| Compound | Space group | Case | Functional | Remark | Result | observed |
|---|---|---|---|---|---|---|
| VMoCo8 | P4/m | - | DFT-PBEsol | - | formation enthalpy -0.02 eV per atom | - |
| monoclinic ScMnH5 | C2/c | - | DFT (r2SCAN) | doubtful | computed band gap 0.00 eV | - |
| SrLaFeSnO6 | Pc | - | DFT-PBEsol | not the ground state | atomic volume 12.7 Å3/atom | - |
| orthorhombic GeSi4C | Imm2 | - | r²SCAN+rVV10 | doubtful: it includes the strain energy of another functional's geometry | formation enthalpy 0.17 eV per atom | - |
| tetragonal ordered Sr0.5Ca0.5Pt2Sb2 | P4mm | - | DFT-PBEsol | - | DOS within ~0.2 eV of EF 0.500 states/eV per atom | - |
| Re3FeCo4 | I4/mmm | - | AM05 | - | DOS within ~0.4 eV of EF 1.076 states/eV per atom; largest local magnetic moment (spin contribution) 1.891 μ_B | - |
| CdHg4Se5 | I-4 | -3% biaxial strain in the (001) plane | DFT (r2SCAN) | - | strain energy 6.654 meV atom⁻¹; average in-plane stress (tensile positive) -1.201 GPa | - |
| orthorhombic ordered Mg0.4Hg0.6S0.8Se0.2 | Imm2 | - | DFT (r2SCAN) | - | harmonic mean of the directional hole effective masses 0.313 m₀ | - |
| GeSeTe | - | isolated sheet, ε_biax = -1% in plane | vdW-DF-cx | doubtful | vacuum work function 5.24 eV | - |
| trigonal InAl6BN8 | P3m1 | - | rev-vdW-DF2 | - | conduction-band effective mass 0.57 m₀ | - |
| BaPtTeS6 | P-31m | - | MS0 | - | formation enthalpy -0.41 eV per atom | - |
| Mg2MnIBr5 | Cm | spins alternating (110) planes | r²SCAN+rVV10 | - | largest local magnetic moment (spin contribution) 4.593 μ_B; total energy relative to the ferromagnetically initialized calculation -0.08 meV per Mn atom | - |
| tetragonal U2Rh2Sn | P4/mbm | - | DFT (r2SCAN) | - | DOS within ~0.2 eV of EF 1.299 states/eV per atom; degree of spin polarisation around EF 50.66 %; largest local magnetic moment (spin contribution) 1.813 μ_B | ordered moment 0.53 μB (for U, at 1.9 K, by neutron diffraction, on a single crystal) |
| Zr2W3TiC6 | P4mm | +2% biaxial strain in the (100) plane | PET-OMat-S (machine-learned potential) | - | strain energy 14.38 meV atom⁻¹; average in-plane stress (tensile positive) 10.08 GPa | - |
| A15 V3Pt | Pm-3n | at 3 GPa | hybrid DFT (HSE06) | - | computed band gap 0.00 eV | V3Pt (A15, Pm-3n) at ambient pressure: band gap 0 eV (a metal, no gap) |
| monoclinic Lu6CN2 | C2/m | - | MACE-MPA-0 (machine-learned potential) | - | atomic volume 19.4 Å3/atom | - |
| Ni6In | R-3 | - | hybrid DFT (HSE06) | doubtful: the cell isn't fully relaxed | formation enthalpy -0.07 eV per atom | - |
| rhombohedral In2Ga5PSb6 | R3m | external pressure of 1.5 GPa | DFT-PBEsol | - | computed band gap 0.00 eV | - |
| monoclinic C8H20Cl4Se2Sn | P21/c | external pressure of 1 GPa | rVV10 | doubtful | harmonic mean of the directional hole effective masses 2.531 m₀ | - |
| rhombohedral Cu3VSSe3 | R3m | - | HSE12s | - | Debye temperature from elastic constants 235.9 K | - |
| hexagonal MnWN2 | P63/mmc | - | DFT (r2SCAN) | doubtful | atomic volume 10.3 Å3/atom | - |
| tetragonal ordered Mg0.5Zn0.5Se0.25Te0.75 | P-4m2 | - | MACE-MPA-0 (machine-learned potential) | - | formation enthalpy -0.72 eV per atom | - |
| Y2Mn3OsSi4 | P-4m2 | - | DFT-PBEsol | - | atomic volume 15.5 Å3/atom | - |
| tetragonal Ca3Ag2Ga | P4/mmm | ε_biax = +2% in the (100) plane, all other strains zero | rev-vdW-DF2 | - | DOS within ~0.2 eV of EF 0.619 states/eV per atom | - |